DFT results

When Cd2ZnCl6 (cadmium zinc chloride) in No. 164 is calculated with PBE+D3(BJ), the computed width of the largest electronic gap close to E_F is 3.587 eV and the computed gap between the highest occupied and lowest unoccupied levels is 3.587 eV.
We ran HSEsol on P substituting for S (site 5 of 5) in Zn6S5Se in P3m1 (1 in 20) (remark: doubtful: a missing or small moment may come from starting with too little spin, or none) and found that its computed width of the largest electronic gap close to E_F is 2.627 eV, its net spin magnetisation per cell is 0.000 Bohr magnetons and its maximum site-projected spin moment is 0.000 Bohr magnetons.
We ran HSE06 on ordered Mg0.5Zn0.5Se in No. 156 (with -0.8% equibiaxial strain applied parallel to (0001)) and found that its computed width of the largest electronic gap close to E_F is 2.900 eV and its computed gap between the highest occupied and lowest unoccupied levels is 2.900 eV.
We ran vdW-DF-cx on Al substituting for Mg (3-fold site) in Mg2AsI in P3m1 (under -0.75% of biaxial strain in the (0001) plane (on the ordered crystal's own axes), 1 in 18) and found that its computed width of the largest electronic gap close to E_F is 0.883 eV and its computed gap between the highest occupied and lowest unoccupied levels is 0.000 eV.
When Zr_{In} in ordered Sc0.5In0.5N in No. 166 (+1.6% (0001) biaxial strain ({111} of the parent cubic lattice), 1 out of 7 replaced) is calculated with rev-vdW-DF2, the computed width of the largest electronic gap close to E_F is 1.553 eV and the computed gap between the highest occupied and lowest unoccupied levels is 0.000 eV.
When ordered Sn0.25Ge0.125Si0.625 in No. 111 is calculated with HSE06@PBE, the computed width of the largest electronic gap close to E_F is 0.698 eV and the computed gap between the highest occupied and lowest unoccupied levels is 0.698 eV.
When Sn_{Bi} in Zn2BiNbN4 (zinc bismuth niobium nitride) in No. 6 (-0.75% biaxial strain in the (010) plane (indexed on the ordered cell), 1 in 4) is calculated with PBEsol, the computed width of the largest electronic gap close to E_F is 0.710 eV and the computed gap between the highest occupied and lowest unoccupied levels is 0.000 eV.
We ran r2SCAN on Hf_{Sc} in ordered Sc0.5Al0.5N in No. 123 (+2% biaxial strain in the (001) plane, 1/8 doping) and found that its computed width of the largest electronic gap close to E_F is 1.207 eV and its computed gap between the highest occupied and lowest unoccupied levels is 0.000 eV.
When Li_{Na} in NaCl-type NaH (1 out of 16) is calculated with LDA, the computed width of the largest electronic gap close to E_F is 3.353 eV and the computed gap between the highest occupied and lowest unoccupied levels is 3.353 eV.
When a neutral As vacancy in In2SbAs in P-4m2 (32-atom cell) is calculated with PBE, the computed width of the largest electronic gap close to E_F is 0.233 eV and the computed gap between the highest occupied and lowest unoccupied levels is 0.000 eV. Measurements on InAs0.50Sb0.50 (alloy, zinc blende, F-43m) find a band gap of 0.11 eV (film, 5 K, magneto-infrared transmission).
We ran PBEsol on Ga_{Al} (6-fold site) in theta-Al2O3 (1 out of 12) and found that its computed width of the largest electronic gap close to E_F is 4.245 eV and its computed gap between the highest occupied and lowest unoccupied levels is 4.245 eV. As measured, undoped Al2O3 (θ, C2/m) has a band gap of 7.4 eV.
When a neutral Cu vacancy (site 2 of 2) in Cu2GaAlSe4 in I-4 (40-atom cell) is calculated with PBEsol, the computed width of the largest electronic gap close to E_F is 0.720 eV and the computed gap between the highest occupied and lowest unoccupied levels is 0.000 eV. Measurements on undoped CuAl0.5Ga0.5Se2 (alloy) find a band gap of 2.21 eV (single crystal, 10 K, from A exciton series, wavelength-modulated reflectivity).